First-principles data

PET-OMAD-S (machine-learned potential) predicts that the Hf-Mn-Rh compound Hf$_2$MnRh in P4/mmm, No. 123 has a volume per atom of 15.9 Å3/atom.
MACE-MPA-0 (machine-learned potential) predicts that CSnZr$_2$ in R$\bar{3}$m, No. 166 has a volume per atom of 18.0 Å3/atom.
r²SCAN predicts that the Ta-Ag-In compound TaAg$_2$In in P2/m, No. 10 has a min. optical phonon freq. at Γ (imag. as negative) of 10.87 cm^-1.
GGA-PBEsol gives alpha-AgGaO2 in R-3m (+2% uniaxial strain along [11-20]) (remark: without LO-TO splitting) a highest phonon wavenumber at q = 0 (without LO–TO splitting) of 649 cm^-1. In experiments on unstrained AgGaO2 (3-layer polytype, R-3m), the highest zone-centre phonon is 674 cm⁻¹ (powder, Raman).
optB88-vdW predicts that Ga$_4$PSb$_3$ in Cm, No. 8 (-0.8% biaxial strain in the (001) plane) has an electronic density of states near the Fermi level (within about 0.2 eV) of 0.037 states/eV per atom.
GGA-PBEsol predicts that CdBe2S2Se in Imm2 (+0.8% uniaxial strain along [100]) has a strain energy E$_s$ of 0.374 meV atom⁻¹ and a uniaxial normal stress (compression negative) of 0.832 GPa.
GGA-PBEsol gives gallium bismuth oxide (GaBiO$_4$) in Cmmm, No. 65 (remark: without LO-TO splitting) a highest phonon wavenumber at q = 0 (without LO–TO splitting) of 677 cm^-1.
LAK gives MoPt in Pmma a calculated E$_{gap}$ of 0.00 eV.
BLYP predicts that strontium scandium oxide (Sr$_2$Sc$_2$O$_5$) in P4/mmm, No. 123 has a min. optical phonon freq. at Γ (imag. as negative) of -55.02 cm^-1, an average electronic part of the relative permittivity of 4.159, a long-wavelength index of refraction (isotropic average) of 2.039 and a double refraction (n$_e$ − n$_o$) of -0.073.
GGA-PBEsol gives potassium sodium arsenide (K$_2$NaAs) in F$\bar{4}$3m, No. 216 a calculated minimum direct band gap of 0.601 eV.
M06-SX gives Mg2CdZnO4 in P-4m2 (+1% uniaxial strain along [001], other dimensions held) a calculated E$_{gap}$ of 3.15 eV.
HSE predicts that Al$_2$PSb in R3m, No. 160 (+1.5% uniaxial strain along [0001]) has a cell length a of 4.097 Å, a lattice parameter c of 41.09 Å, a density of 3.447 g/cm³, an avg. NN distance r$_{NN}$ of 2.477 Å, a minimum first-shell coordination distance d$_{min}$ of Al of 2.390 Å and a distance from aluminum to the furthest atom in its first coordination sphere of 2.681 Å.
optB88-vdW predicts that HKSZn in R$\bar{3}$m, No. 166 has a ΔH$_f$ of -0.80 eV atom⁻¹.
r²SCAN gives lanthanum rhodium aluminum germanide (La$_3$RhAl$_3$Ge$_2$) in P$\bar{6}$2m, No. 189 a calculated E$_{gap}$ of 0.00 eV.
rev-vdW-DF2 gives As2Se3 in P-3m1 (+0.8% biaxial strain in the (0001) plane) a volume per atom of 24.4 Å3/atom. In experiments on unstrained As2Se3 (P21/c), the volume is 25.93 Å³/atom (diffraction).
PBEsol+D3 predicts that AlAsGa$_2$InP$_3$ in Pm, No. 6 has a mixing energy relative to InGa$_3$P$_3$As and InAl$_3$P$_3$As in the Amm2 structure of -0.849 meV atom⁻¹.
GGA-PBEsol gives C$_4$Si$_2$TiV in P3m1, No. 156 (remark: without LO-TO splitting) a highest phonon wavenumber at q = 0 (without LO–TO splitting) of 837 cm^-1.
HSE06+D3(BJ) gives Mo$_2$SSe$_7$W$_2$ in P1, No. 1 a volume per atom of 18.6 Å3/atom.
DFT-LDA gives K2VCl3F in Immm (remark: not the ground state) a volume per atom of 21.4 Å3/atom.
GGA-PBEsol predicts that the Ba-Zn-Ag compound BaZnAg$_3$ in I4mm, No. 107 has an electronic density of states near the Fermi level (within about 0.2 eV) of 0.404 states/eV per atom, a G$_H$ of 12.47 GPa, a Hill-averaged Young's modulus of 34.88 GPa, a c$_{11}$ of 78.54 GPa, a c$_{12}$ of 34.17 GPa and a c$_{13}$ of 55.78 GPa.
TASK gives Li2BaSe2 in P-3m1 an electron effective mass of 0.65 mₑ.
vdW-DF3-opt1 predicts that magnesium cadmium oxide (Mg$_2$CdO$_3$) in P$\bar{3}$m1, No. 164 has a volume per atom of 10.6 Å3/atom.
r²SCAN predicts that lithium silver fluoride (LiAgF$_2$) in P6$_3$/mmc, No. 194 has a min. optical phonon freq. at Γ (imag. as negative) of 45.65 cm^-1, an average electronic part of the relative permittivity of 3.152, a long-wavelength index of refraction (isotropic average) of 1.775 and a double refraction (n$_e$ − n$_o$) of -0.093.
SevenNet-0 (machine-learned potential) predicts that Ga$_2$Li$_2$SSe$_3$ in C2, No. 5 has a G$_H$ of 15.98 GPa, a Hill-averaged Young's modulus of 41.33 GPa, a maximum zone-centre vibrational frequency of the computational cell of 304.5 cm^-1, a mixing energy relative to LiGaS$_2$ and LiGaSe$_2$ in the I$\bar{4}$2d structure of 2.707 meV atom⁻¹, a ν (Hill average) of 0.293 and a polycrystalline longitudinal elastic wave velocity v$_l$ of 3.806 km/s.